crystal	symmetry	system	method	volume [A^3/atom]	measured
Ru5Cu2Al3	P2/m	at 5 GPa	PET-OMat-S (machine-learned potential)	13.0	-
W2V2S3Se5	P3m1	-	PBE+D3(BJ)	18.5	-
cubic perovskite lead(II) zirconate	-	-	GGA-PBE	14.7	PbZrO3 (Pbam): volume = 14.27 Å³/atom (100 K, diffraction)
hexagonal Sc3V3N8	P-6	-	PET-OMat-S (machine-learned potential)	14.7	-
orthorhombic Te3MoO12	Pmm2	-	r²SCAN	13.4	-
In6Se7	P21/m	-	GGA-PBEsol	25.1	In6Se7 (P21): volume = 25.55 Å³/atom (diffraction)
rhombohedral TaSe2 (tantalum(IV) selenide)	R-3m	-	vdW-DF2	25.4	TaSe2 (P63/mmc): volume = 21.58 Å³/atom (diffraction)
orthorhombic Au7Ag	Pmmm	uniaxial strain ∥ [001]: -0.75%	PET-MAD-S 1.6 (machine-learned potential)	17.7	-
tetragonal Ba3HfSn2O9	P4/mmm	-	PET-OMat-S (machine-learned potential)	14.7	-
akimotoite (MgSiO3)	R-3	+1% uniaxial strain along [0001]	GGA-PBEsol	8.9	unstrained MgSiO3 (R-3): volume = 8.75 Å³/atom (diffraction)
trigonal Ga5AlSb6	P3m1	-	SevenNet-l3i5 (machine-learned potential)	29.9	-
hexagonal BaPt5	P6/mmm	under biaxial strain of -1% in the (0001) plane	LAK	20.2	-